formula; space group; system; theory; remark; result; experimental value
TiP-type HfP; -; (11-20) surface plane, 3.6 Å film; r²SCAN; -; "mean distance to the nearest neighbour 2.519 Å; distance between the film's outermost nuclei 2.413 Å; shortest distance between two atoms 2.519 Å"; -
CdNiSe2; #160; -; GGA-PBE; -; formation energy -0.26 eV/atom; -
cubic SrSnO3; #221; -; GGA-PBEsol; -; mean electron effective mass 0.20 m_e; -
NiBiP; #29; (1 0 0) surface plane, 9.0 Å film; GGA-PBE; doubtful: it includes the strain energy of another functional's geometry; surface energy 0.40 J/m2; -
4H hexagonal Ag; -; neutral Ag_i defect, 36-atom cell, from the pure elements; MEAM (force field); -; formation energy 3.70 eV; -
Ta4N5; #87; neutral N_i defect, 36-atom cell, Ta-rich; TPSS; doubtful: it includes the strain energy of another functional's geometry; formation energy 4.38 eV; -
CdO; #225; (0 0 1) surface plane, 11.8 Å film; GGA-PBE; doubtful; work function 4.89 eV; -
ZrSnSe4; #10; -; PBE+D3(BJ); -; "lattice constant a 5.977 Å; lattice constant b 3.772 Å; lattice constant c 6.706 Å; density 5.779 g/cm³; mean distance to the nearest neighbour 2.698 Å; β of the conventional cell 92.18 °"; -
MnFeCo2; #71; (0 1 0) surface plane, 6.1 Å film; GGA-PBE; -; net magnetic moment 2.41 μB/atom; -
Al2AsPO8; #82; -; MACE-MPA-0+D3(BJ) (machine-learned potential); -; "elastic constant C44 17.21 GPa; highest zone-centre vibration of the computed cell 1127 cm⁻¹; energy of mixing from AlAsO4 and AlPO4 in the I-4 structure -0.460 meV/atom; Poisson's ratio (Hill average) 0.121; longitudinal speed of sound in a polycrystal 4.266 km/s; transverse speed of sound in a polycrystal 2.801 km/s"; -
TaNbN2; #44; (1 0 0) surface plane, 10.1 Å film; LDA; doubtful: it includes the strain energy of another functional's geometry; surface energy 3.99 J/m2; -
bcc Fe; -; (1 1 0) surface plane, 7.9 Å film; GGA-PBE; doubtful: it includes the strain energy of another functional's geometry; surface energy 2.54 J/m2; Fe (bcc, Im-3m): mean surface energy 2.1 J/m²
4Hc-TaSe2; P63mc; sheet, 3 layers; rev-vdW-DF2; -; work function 5.58 eV; TaSe2 (P63/mmc): work function 5.5 eV (film, 4 layers, in-situ ultraviolet photoemission)
Sc2InAlN4; #12; -; PET-OMAD-S (machine-learned potential); -; formation energy -1.26 eV/atom; -
BeAgGaS3; P-1; (100) surface, 9.7 Å film; LDA; -; electron affinity 5.37 eV; -
TiSnSe4; #10; -; PBE+D3(BJ); -; formation energy -0.68 eV/atom; -